Q: What does r²SCAN give for Y<sub>3</sub>Rh<sub>2</sub>Ir<sub>7</sub> (R-3m) (remark: metallic, and in good metals electrons carry most of the heat)?
A: The B/G is 3.04, the v<sub>l</sub> is 4.69 km s⁻¹, the transverse acoustic velocity is 2.24 km s⁻¹, the mean sound velocity v<sub>m</sub> is 2.52 km s⁻¹, the Debye characteristic temperature is 290 K and the minimum phonon thermal conductivity is 0.76 W/mK.

Q: What does r²SCAN+rVV10 give for Rb<sub>3</sub>Tl<sub>2</sub>NpSe<sub>6</sub> (C2/m)?
A: The on-site magnetic moment m_Tl is 0.04 μB and the on-site magnetic moment m_Np is 3.08 μB.

Task: estimate the HSE06 result for CdSnCl<sub>4</sub> (P2/m).
Answer: theoretical smallest direct band-gap energy E<sub>g</sub>,dir 4.01 eV, theoretical band gap with SOC 3.69 eV and theoretical direct band gap with SOC 3.96 eV

Q: What does r²SCAN give for Hf<sub>3</sub>PtCu<sub>2</sub>Zn<sub>3</sub> (P-62m)?
A: The resistivity–mean free path product along the worst axis is 36.5 ×10⁻¹⁶ Ω m².

Q: What does r²SCAN give for Sr<sub>2</sub>ZrPd<sub>3</sub>As<sub>4</sub> (P-4m2)?
A: The volume-normalized absorption cross section of a small nanosphere in water (400–700 nm) is 16 μm²/μm³ and the volume-normalized absorption cross section of a small nanosphere in water (700–1350 nm) is 9.5 μm²/μm³.

Q: What does r²SCAN+rVV10 give for Cu2RuCl6 (R-3)?
A: The electric field gradient (EFG) V<sub>zz</sub> at copper nuclei is 3.65 ×10²¹ V/m², the copper electric field gradient (EFG) asymmetry parameter is 0.00, the modulus of the copper nuclear quadrupole coupling e²Qq/h is 19.4 MHz, the highest nuclear quadrupole resonance frequency of copper is 9.70 MHz, the electric field gradient (EFG) V<sub>zz</sub> at ruthenium nuclei is 4.90 ×10²¹ V/m² and the ruthenium electric field gradient (EFG) asymmetry parameter is 0.00.

Q: What does r²SCAN give for NaPtO<sub>3</sub> (R-3)?
A: The shortest Pt–O bond length is 1.98 Å and the shortest Na–O bond length is 2.28 Å.

Task: estimate the r²SCAN+rVV10 result for Sc2Se3 (P21/m).
Answer: shortest Sc–Se bond length 2.59 Å

Q: What does r²SCAN give for Zr<sub>2</sub>NiZn<sub>16</sub> (R3m)?
A: The electric field gradient (EFG) V<sub>zz</sub> at nickel nuclei is -1.46 ×10²¹ V/m², the nickel electric field gradient (EFG) asymmetry parameter is 0.00, the modulus of the nickel nuclear quadrupole coupling e²Qq/h is 5.72 MHz and the highest nuclear quadrupole resonance frequency of nickel is 2.86 MHz.

Q: What does r²SCAN give for SrMgPtGe<sub>2</sub> (I-4m2)?
A: The Fermi-level DOS including spin-orbit effects is 0.29 per eV per atom.

Task: estimate the r²SCAN result for ScZrC (C2/m).
Answer: CIE L* 66, a* value 2, color parameter b* 7 and C* value in CIELAB color space 7

Task: estimate the r²SCAN+rVV10 result for Cs<sub>6</sub>ScS<sub>4</sub> (P6<sub>3</sub>mc).
Answer: avg. Bader charge (Cs) 0.69 e, avg. Bader charge (Sc) 1.77 e and avg. Bader charge (S) -1.44 e

Task: estimate the r²SCAN+U result for CsCoVF<sub>6</sub> (P-1).
Answer: V/N 15.9 A^3/atom

Task: estimate the r²SCAN+rVV10 result for C<sub>20</sub>H<sub>14</sub>N<sub>2</sub> (P-1).
Answer: stiffness matrix element C<sub>44</sub> 9.2 GPa, stiffness matrix element C<sub>55</sub> 8.9 GPa, stiffness matrix element C<sub>66</sub> 16.8 GPa, stiffness matrix element C<sub>14</sub> 5.2 GPa, stiffness matrix element C<sub>15</sub> 4.0 GPa and stiffness matrix element C<sub>16</sub> 8.8 GPa

Experiment gives AgGaO2 (Pna21) a volume of 13.59 Å³/atom (293 K, diffraction).
Q: What does r²SCAN give for silver gallate (I-42d)?
A: The V/N is 13.5 A^3/atom.

Q: What does r²SCAN give for Ti<sub>2</sub>Ge (P-62m)?
A: The enthalpy of formation is -0.67 eV per atom.

Q: What does r²SCAN+rVV10 give for BaCuAsS4 (I-4)?
A: The theoretical band gap E<sub>g</sub> is 1.25 eV.

Task: estimate the r²SCAN result for Sc<sub>8</sub>InS<sub>4</sub> (I4/m) (remark: metallic, and in good metals electrons carry most of the heat).
Answer: Wiedemann–Franz estimate of κ<sub>e</sub> at T = 300 K 14 W/mK, B/G 1.90, v<sub>l</sub> 6.08 km s⁻¹, transverse acoustic velocity 3.38 km s⁻¹, mean sound velocity v<sub>m</sub> 3.77 km s⁻¹, Debye characteristic temperature 408 K and minimum phonon thermal conductivity 0.95 W/mK

Q: What does r²SCAN give for Sr<sub>2</sub>IrCuC (P4/mmm)?
A: The resistivity–mean free path product along the worst axis is 67.3 ×10⁻¹⁶ Ω m².

Task: estimate the r²SCAN result for LiBeSb (P6<sub>3</sub>mc).
Answer: stiffness matrix element C<sub>11</sub> 133 GPa, stiffness matrix element C<sub>12</sub> 30.7 GPa, stiffness matrix element C<sub>13</sub> 17.8 GPa, stiffness matrix element C<sub>33</sub> 127 GPa and stiffness matrix element C<sub>44</sub> 47.0 GPa

Q: What does r²SCAN give for BaRuIrGe<sub>2</sub> (I-4m2)?
A: The avg. Bader charge (Ba) is 1.30 e, the avg. Bader charge (Ru) is -0.37 e, the avg. Bader charge (Ir) is -0.91 e and the avg. Bader charge (Ge) is -0.01 e.

Q: What does r²SCAN give for AuTl<sub>2</sub> (I4/mcm)?
A: The avg. Bader charge (Au) is -0.45 e and the avg. Bader charge (Tl) is 0.22 e.

Q: What does r²SCAN give for BaAg2In (R-3m)?
A: The net magnetization is 0.030 T and the spin polarization at the Fermi level is -17 %.

Q: What does r²SCAN give for Ti5InAl4 (P4/mmm)?
A: The mean imaginary part of the interband dielectric function from 800 to 2500 nm is 28.

Q: What does r²SCAN give for CuH₃O₇STb (Pnma, orthorhombic)?
A: The effective density of states for holes at T = 300 K is 1.7e+20 per cm³, the ΔE to next VB (same spin) is 0.00 eV and the E<sub>VBM</sub> − E<sub>VBM</sub>(opposite spin) is 0.34 eV.

Q: What does r²SCAN give for Cu3Ti2Ta2O12 (C2/m)?
A: The first-order pressure coefficient of the electronic gap is -1.7 meV/GPa, the theoretical change in band gap per unit volumetric strain is 0.39 eV, the theoretical derivative of the smallest direct gap with respect to ln V is 0.43 eV, the logarithmic volume derivative of the magnetic moment is 0.21 and the inverse volume compressibility is 233 GPa.

Task: estimate the r²SCAN result for Cm2Zr2O7 (Fd-3m).
Answer: E<sub>hull</sub> 0.0 meV per atom, energy of cohesion 7.19 eV per atom, crystallographic density D<sub>x</sub> 8.61 g cm⁻³, M<sub>tot</sub> 0.00 μB per formula unit and formation energy E<sub>f</sub> calculated with spin–orbit coupling (SOC) -3.645 eV per atom

Task: estimate the r²SCAN result for ordered Zr<sub>0.5</sub>Ti<sub>0.5</sub>N (I4<sub>1</sub>/amd).
Answer: shear modulus 168 GPa, E 418 GPa, Poisson ratio 0.24, crystallographic density D<sub>x</sub> 6.38 g cm⁻³, inverse volume compressibility 272 GPa and Ranganathan–Ostoja-Starzewski anisotropy index 0.23

Task: estimate the r²SCAN+U result for Sr<sub>2</sub>Mn<sub>2</sub>SnO<sub>8</sub> (C2/m).
Answer: electron effective mass along [010] 0.98 m_e and effective electron mass in the a direction 4.1 m_e

Task: estimate the r²SCAN result for CmTiO4 (P2/c).
Answer: number of electrons in occupied 6d states per curium atom 1.3, centre of gravity of the filled curium 6d states with respect to the Fermi energy -3.28 eV, number of electrons in occupied 5f states per curium atom 6.9, centre of gravity of the filled curium 5f states with respect to the Fermi energy -1.54 eV, number of electrons in occupied 3d states per Ti atom 1.9 and occupied Ti 3d band center relative to the Fermi level -3.35 eV

Q: What does r²SCAN+rVV10 give for La3Cu3Bi4 (I-43d)?
A: The B/G is 1.49, the v<sub>l</sub> is 3.75 km s⁻¹, the transverse acoustic velocity is 2.23 km s⁻¹, the mean sound velocity v<sub>m</sub> is 2.47 km s⁻¹, the Debye characteristic temperature is 251 K and the minimum phonon thermal conductivity is 0.53 W/mK.

Task: estimate the r²SCAN result for BaCa<sub>2</sub>Au<sub>6</sub> (Immm).
Answer: modulus of the calcium nuclear quadrupole coupling e²Qq/h 0.724 MHz and highest nuclear quadrupole resonance frequency of calcium 0.148 MHz